{"compound": "ordered Sn0.75Si0.25", "space_group": "P-1", "system": "non-spin-polarized", "method": "DFT-r2SCAN", "calculated Eg [eV]": 0.00}
{"compound": "barium disulfide", "space_group": "I4/mcm", "method": "HSEsol", "calculated Eg [eV]": 2.14, "lab value": "BaS2 (C2/c): band gap = 2.72 eV (nanostructure, diffuse reflectance)"}
{"compound": "MnTiTe2", "space_group": "Pbcn", "method": "r2SCAN+rVV10", "calculated Eg [eV]": 0.00}
{"compound": "TiTaO4", "space_group": "I41/a", "method": "r2SCAN+U", "calculated Eg [eV]": 1.01}
{"compound": "SrCa2H6", "space_group": "Pnma", "method": "DFT-HSE06", "calculated Eg [eV]": 4.03}
{"compound": "SrMo2O4", "space_group": "P21/m", "method": "DFT-r2SCAN", "calculated Eg [eV]": 0.16}
{"compound": "Ac6OsO12", "space_group": "R-3", "method": "DFT-r2SCAN", "calculated Eg [eV]": 0.35}
{"compound": "olivine-type Mg2GeS4", "method": "DFT-HSE06", "calculated Eg [eV]": 3.49}
{"compound": "Sr2MnWO6", "space_group": "P21/c", "method": "DFT-HSE06", "calculated Eg [eV]": 3.16}
{"compound": "Ti3Te7", "space_group": "C2/m", "method": "r2SCAN+rVV10", "calculated Eg [eV]": 0.00}
{"compound": "K3Ta2TcO8F", "space_group": "Cmmm", "method": "DFT-HSE06", "calculated Eg [eV]": 1.57}
{"compound": "Zn2HfGeO6", "space_group": "R3", "method": "DFT-r2SCAN", "calculated Eg [eV]": 3.48}
{"compound": "Ag2ScAlO4", "space_group": "P2/m", "method": "DFT-r2SCAN", "calculated Eg [eV]": 2.05}
{"compound": "MgGa2GeO6", "space_group": "R3", "method": "DFT-r2SCAN", "calculated Eg [eV]": 3.61}
{"compound": "Cu2MgIn2S5", "space_group": "Cm", "method": "DFT-HSE06", "calculated Eg [eV]": 1.30}
{"compound": "CrS", "space_group": "P21/c", "method": "DFT-HSE06", "calculated Eg [eV]": 1.78}
{"compound": "PtSnO4", "space_group": "P2/m", "method": "DFT-r2SCAN", "calculated Eg [eV]": 0.38}
{"compound": "Ta2O2N", "space_group": "P-6c2", "method": "DFT-r2SCAN", "remark": "without spin-orbit coupling", "calculated Eg [eV]": 0.00}
{"compound": "MgNb3Fe8", "space_group": "P3m1", "method": "DFT-r2SCAN", "calculated Eg [eV]": 0.00}
{"compound": "ZrSnGe", "space_group": "P4/mmm", "method": "DFT-r2SCAN", "calculated Eg [eV]": 0.00}
{"compound": "BaCu3NbO5", "space_group": "P-1", "method": "DFT-r2SCAN", "calculated Eg [eV]": 0.66}
{"compound": "Co2NiPt", "space_group": "Cmcm", "method": "DFT-r2SCAN", "calculated Eg [eV]": 0.00}
{"compound": "perovskite lanthanum rhodate", "method": "G0W0 with spin-orbit coupling", "calculated Eg [eV]": 1.60, "lab value": "band gap = 1.35 eV"}
{"compound": "SnGeS3", "space_group": "P21/m", "method": "DFT-HSE06", "calculated Eg [eV]": 1.37, "lab value": "SnGeS3 (monoclinic): band gap = 2.23 eV"}
{"compound": "W10O3N15", "space_group": "P3m1", "method": "DFT-HSE06", "calculated Eg [eV]": 0.85}
{"compound": "2H-copper indium oxide", "space_group": "P63/mmc", "method": "r2SCAN+U+rVV10", "calculated Eg [eV]": 0.95}
{"compound": "SnIrS4", "space_group": "P63/mmc", "method": "r2SCAN+rVV10", "calculated Eg [eV]": 0.00}
{"compound": "Bi2NiO5", "space_group": "Pbam", "method": "r2SCAN+U+rVV10", "calculated Eg [eV]": 1.06}
{"compound": "Co2Sb2O5", "space_group": "Pnnm", "method": "r2SCAN+U+rVV10", "calculated Eg [eV]": 2.52}
{"compound": "Cs5Au5HgBi4", "space_group": "P2/m", "method": "DFT-HSE06", "calculated Eg [eV]": 1.38}
{"compound": "Si2Se3", "space_group": "R-3c", "method": "r2SCAN+rVV10", "calculated Eg [eV]": 2.31}
{"compound": "anti-Ruddlesden-Popper Ba4Sb2O", "method": "DFT-HSE06", "calculated Eg [eV]": 1.19}